DFT results

[DFT (PBEsol)] spinel lithium orthomolybdate: Hill-averaged Poisson ratio = 0.273, polycrystalline longitudinal sound velocity = 5.617 km/s, transverse sound velocity v_t of the polycrystalline aggregate = 3.139 km/s, Debye temperature Θ_D from the average sound velocity = 474.0 K
[DFT-LDA] rock-salt HfC [Fm-3m]: Hill-averaged Poisson ratio = 0.200, polycrystalline longitudinal sound velocity = 6.374 km/s, transverse sound velocity v_t of the polycrystalline aggregate = 3.902 km/s, Debye temperature Θ_D from the average sound velocity = 560.3 K; vs measured: Poisson's ratio 0.18 (298 K), Debye temperature 553 K (from elastic constants, per gram-atom basis, average or preferred value)
[HSE06 hybrid DFT] zinc-blende SrO [F-43m] (remark: doubtful): Hill-averaged Poisson ratio = 0.386, polycrystalline longitudinal sound velocity = 4.701 km/s; vs measured: SrO (Fm-3m): Poisson's ratio 0.235 (isotropic average of measured elastic constants); SrO (rock salt, Fm-3m): longitudinal speed of sound 5.817 km/s (single crystal, 298 K, Hill average from single-crystal constants, ultrasonic pulse)
[DFT (PBEsol)] cubic Sr3MgO4 (strontium magnesium oxide) [No. 221]: Hill-averaged Poisson ratio = 0.235, polycrystalline longitudinal sound velocity = 6.340 km/s, transverse sound velocity v_t of the polycrystalline aggregate = 3.731 km/s, Debye temperature Θ_D from the average sound velocity = 493.7 K
[vdW-DF2] cubic SrGeS3 [No. 221]: Hill-averaged Poisson ratio = 0.305, polycrystalline longitudinal sound velocity = 4.663 km/s, transverse sound velocity v_t of the polycrystalline aggregate = 2.469 km/s, Debye temperature Θ_D from the average sound velocity = 279.6 K
[DFT (PBEsol)] NbIrPb [F-43m]: Hill-averaged Poisson ratio = 0.349, polycrystalline longitudinal sound velocity = 4.346 km/s, transverse sound velocity v_t of the polycrystalline aggregate = 2.091 km/s, Debye temperature Θ_D from the average sound velocity = 256.4 K
[DFT (PBEsol)] cubic Laves phase Ni2La: Hill-averaged Poisson ratio = 0.364, polycrystalline longitudinal sound velocity = 4.276 km/s, transverse sound velocity v_t of the polycrystalline aggregate = 1.977 km/s, Debye temperature Θ_D from the average sound velocity = 264.4 K
[BLYP] cubic Rb3NiH6 (rubidium nickel hydride) [No. 225]: Hill-averaged Poisson ratio = 0.303, polycrystalline longitudinal sound velocity = 2.977 km/s, transverse sound velocity v_t of the polycrystalline aggregate = 1.583 km/s, Debye temperature Θ_D from the average sound velocity = 202.2 K
[HISS] Ba4Ni [Pm-3m]: Hill-averaged Poisson ratio = 0.243, polycrystalline longitudinal sound velocity = 2.498 km/s, transverse sound velocity v_t of the polycrystalline aggregate = 1.456 km/s, Debye temperature Θ_D from the average sound velocity = 128.5 K
[HSE06 hybrid DFT] cubic KBaAs (potassium barium arsenide) [No. 216], with the lattice vectors of KBaSb: Hill-averaged Poisson ratio = 0.212, polycrystalline longitudinal sound velocity = 2.725 km/s, transverse sound velocity v_t of the polycrystalline aggregate = 1.647 km/s, Debye temperature Θ_D from the average sound velocity = 150.6 K
[r2SCAN meta-GGA] cubic ZrIr7 intermetallic [No. 225]: Hill-averaged Poisson ratio = 0.255, polycrystalline longitudinal sound velocity = 5.425 km/s, transverse sound velocity v_t of the polycrystalline aggregate = 3.111 km/s, Debye temperature Θ_D from the average sound velocity = 418.4 K
[DFT (PBEsol)] cubic PtCu intermetallic [No. 198]: Hill-averaged Poisson ratio = 0.490, polycrystalline longitudinal sound velocity = 3.739 km/s, transverse sound velocity v_t of the polycrystalline aggregate = 0.517 km/s, Debye temperature Θ_D from the average sound velocity = 73.83 K; vs measured: PtCu (R-3m): Debye temperature 313.6 K (calorimetric, specific heat below 30 K)